With BEEF-vdW, we obtain for NaCaLuH6 in P-6 a computed smallest valence-to-conduction band gap at the same k-point of 3.914 eV. With HSE06+D3(BJ), we obtain for SnPt3S4Se4 in #156 (at 1 gigapascals) a computed smallest valence-to-conduction band gap at the same k-point of 1.202 eV. Calculations on CBr3F3Ge in #12 with HSE06+D3 yield a computed smallest valence-to-conduction band gap at the same k-point of 4.911 eV and a directionally averaged hole effective mass (harmonic mean) of 2.164 m₀. With HSE06+D3, we obtain for Kr in P63/mmc (at 4 GPa) a computed smallest valence-to-conduction band gap at the same k-point of 9.017 eV and a directionally averaged hole effective mass (harmonic mean) of 1.296 m₀. When Kr (solid, Fm-3m) at ambient pressure is measured, the band gap is 11.6 eV (single crystal). With HSE06, we obtain for ordered PbSe0.8Te0.2 in #164 a computed smallest valence-to-conduction band gap at the same k-point of 1.240 eV. With PBE0@PBE, we obtain for ordered In0.75Ga0.25Se in #156 (-2.4% axial strain along [11-20] at fixed cross-section) a computed smallest valence-to-conduction band gap at the same k-point of 1.893 eV. With r2SCAN, we obtain for Tl6WO12 in #148 (fixed La6WO12 cell) a computed smallest valence-to-conduction band gap at the same k-point of 0.266 eV. Calculations on Hf3Ti2S5Se5 in #8 with HSE06+D3(BJ) yield a computed smallest valence-to-conduction band gap at the same k-point of 0.707 eV. With HSE06+D3, we obtain for GaSBr in Amm2 a computed smallest valence-to-conduction band gap at the same k-point of 3.453 eV. With r2SCAN, we obtain for InScB2N4 in #121 (fixed InGaB2N4 cell) a computed smallest valence-to-conduction band gap at the same k-point of 2.677 eV. With LDA, we obtain for C6H3Cl3 in #15 (at 3 gigapascals) a computed smallest valence-to-conduction band gap at the same k-point of 3.121 eV. With HSE06, we obtain for Ba3GeO in Pnma (+3.6% shear strain between [001] and [100]) a computed smallest valence-to-conduction band gap at the same k-point of 0.640 eV. Measurements on Ba3GeO (Pnma) find an optical gap of 0.58 eV (at an unstated temperature, by diffuse reflectance, on a polycrystal). With B3LYP, we obtain for In2Al4As5Bi in P3m1 a computed smallest valence-to-conduction band gap at the same k-point of 0.874 eV. Calculations on Mg3BN3 in #123 (+1.5% axial strain along [001] at fixed cross-section) with HSE06 yield a computed smallest valence-to-conduction band gap at the same k-point of 1.698 eV, an energy relative to the unstrained structure of 2.015 meV per atom and a uniaxial stress (tension positive) of 4.231 GPa. With DD-r2SCANH, we obtain for Cs2CdTiO4 in I-4 a computed smallest valence-to-conduction band gap at the same k-point of 6.395 eV. With HSE06, we obtain for Au5ScS4 in #2 (fixed Au5AsS4 cell) a computed smallest valence-to-conduction band gap at the same k-point of 1.010 eV.